D019 Ti3Al (+2.4% biaxial strain in the (10-10) plane, other dimensions held) was studied in EAM (force field), where its energy relative to the unstrained cell equals 16.21 meV/atom and its mean in-plane stress, positive in tension equals 5.855 GPa. Within DFT-PBEsol, TaWMo2C4 [P3m1] (-1% biaxial strain in the (0001) plane) is found to have a volume of 10.3 Å³ per atom. Within DFT-r2SCAN, Au2AlGaO4 [R-3m, no. 166] is found to have a bulk modulus of 187 GPa. Pb2HgS2Cl2 [C2/m] was studied in DFT-HSE06, where its calculated band gap equals 3.06 eV. Within SCAN, NbTa3C2 [C2/m, no. 12] (remark: doubtful: it includes the strain energy of another functional's geometry) is found to have an energy of formation of -0.62 eV per atom. Within DFT-HSE06, BaTaP2 [R-3m, no. 166] is found to have a calculated band gap of 0.00 eV. Within Stillinger-Weber (force field), Hg3Zn2Se5 [Cm, no. 8] (+2% uniaxial strain along [100]) is found to have an energy relative to the unstrained cell of 2.045 meV/atom and a uniaxial stress, positive in tension of 1.294 GPa. Ni2Se3S [C2/m, no. 12] (C2/m order with 33% unlike pairs) was studied in BEEF-vdW, where its calculated band gap equals 0.00 eV. Within DFT-HSE06, NiTa2O6 [P42/mnm] is found to have a calculated band gap of 4.19 eV. PbCd4S3Se2 [R3m] was studied in optB88-vdW, where its mean electron mass equals 0.18 electron masses. Within DFT-r2SCAN, InGa3N2As2 [P3m1, no. 156] is found to have a volume of 17.9 Å³ per atom. Within B1WC, AgGaSeSO8 [Cm, no. 8] is found to have a calculated band gap of 3.44 eV. Pt2Ge2TeSe [P21, no. 4] (-1% uniaxial strain along [010]) was studied in evGW0@r²SCAN, where its calculated smallest direct gap equals 1.546 eV. PbZrO3 [P21/m, no. 11] (+1.2% uniaxial strain along [010]) was studied in DFT-PBEsol, where its calculated band gap equals 2.74 eV. Within DFT-PBEsol, YScGaN3 [Imm2] (on the lattice of YScInN3) is found to have a mean distance to the nearest neighbour of 2.221 Å and a mean distance from the Ga site to its 6 nearest neighbours of 2.326 Å. In the lab, unstrained FePd3 (Pm-3m) shows a saturation moment per atom of 1.1 μB (magnetic induction). L12 FePd3 [Pm-3m] (-0.8% uniaxial strain along [110]) was studied in DFT (LDA), where its net moment equals 1.06 μB per atom. Within DFT-r2SCAN, Ca4Au2Se [P21/m] is found to have a density of states within about 0.4 eV of the Fermi level of 0.480 states/eV per atom. Within SevenNet-l3i5 (machine-learned potential), LiSbO3 [R-3c, no. 167] is found to have an energy of formation of -1.64 eV per atom. Na2ScSbS4 [P2/m, no. 10] was studied in PET-OMat-S (machine-learned potential), where its lowest optical phonon at the zone centre (negative if imaginary) equals 76.66 cm⁻¹. TaCoNiAl5 [Pmm2] (on the lattice of TaNbNiAl5) was studied in optPBE-vdW, where its density of states within about 0.2 eV of the Fermi level equals 0.513 states/eV per atom. Pt7Ag [Fm-3m, no. 225] was studied in EAM (force field) (remark: without LO-TO splitting), where its top optical phonon equals 197 cm⁻¹. TaNb2MoS8 [Pmm2, no. 25] (-0.5% uniaxial strain along [100]) was studied in HSE06+D3(BJ), where its calculated band gap equals 0.00 eV. Within PET-OMAD-S (machine-learned potential), Zr3GaN [Cmcm, no. 63] is found to have a bulk modulus of 132 GPa. Within rVV10, C4Cl3CoO4Ge [R3, no. 146] (at 2 GPa) (remark: doubtful) is found to have a hole mass (harmonic mean over directions) of 5.634 m_e.